Simulation summary

formula & space group & functional & mean atomic volume at T = 300 K from the PBEsol functional with lattice vibrations [A^3/atom] & expt. \\
\hline
elpasolite (dipotassium sodium hexafluoroaluminate) & - & PBEsol, at 300 K with vibrations & 13.85 & volume 13.36 Å³/atom (diffraction) \\
Ta3C2N & R-3m, No. 166 & PBEsol, at 300 K with vibrations & 10.85 & - \\
LiSc2CoSi2 & P-62m & PBEsol, at 300 K with vibrations & 15.56 & - \\
Pa2OsAs & R-3m, No. 166 & PBEsol, at 300 K with vibrations & 22.95 & - \\
Ti4VSi3 & I4/mcm, No. 140 & PBEsol, at 300 K with vibrations & 14.50 & - \\
silica & I-42d, No. 122 & PBEsol, at 300 K with vibrations & 11.26 & SiO2 (P3221): volume 12.56 Å³/atom (298 K, diffraction) \\
ThHfN3 & Pbam & PBEsol, at 300 K with vibrations & 14.11 & - \\
SrAlSiN3 & P21, No. 4 & PBEsol, at 300 K with vibrations & 12.32 & - \\